PBEsol gives Li2WO4·H2O (P21) a volume per atom of 12.3 Å³/atom.
r2SCAN gives NiCuSn₂ (Pmma, orthorhombic) a volume per atom of 17.7 Å³/atom.
r2SCAN gives Li₂Ba₂CeO₅ (C2/m, monoclinic) a volume per atom of 15.1 Å³/atom.
r2SCAN predicts that cubic potassium fluorosilicate has a volume per atom of 14.5 Å³/atom. Experiment gives it a volume of 14.99 Å³/atom (diffraction).
r2SCAN gives MgHBr (R-3m) a volume per atom of 18.7 Å³/atom.
r2SCAN+rVV10 gives potassium sodium hexafluorosilicate (P312, trigonal) a volume per atom of 14.7 Å³/atom. As measured, KNaSiF6 (Pnma) has a volume of 13.94 Å³/atom (diffraction).
r2SCAN predicts that Sr₃P₄ (Fdd2, orthorhombic) has a volume per atom of 26.1 Å³/atom. In the lab, it shows a volume of 25.90 Å³/atom (diffraction).
r2SCAN predicts that Li₃PdHF₂ (P3m1, trigonal) has a volume per atom of 9.5 Å³/atom.
r2SCAN predicts that AgAu₃O₆ (P1, triclinic) has a volume per atom of 13.1 Å³/atom.
r2SCAN+rVV10 gives K₂SnSe₃ (P2₁/c, monoclinic) a volume per atom of 33.7 Å³/atom.
r2SCAN gives Sc₃SnB (Pm-3m, cubic) a volume per atom of 20.1 Å³/atom. In experiments on Sc3SnB (Pm-3m), the volume is 19.10 Å³/atom (diffraction).
r2SCAN gives BaSn₂O₃ (R-3m, rhombohedral) a volume per atom of 23.2 Å³/atom.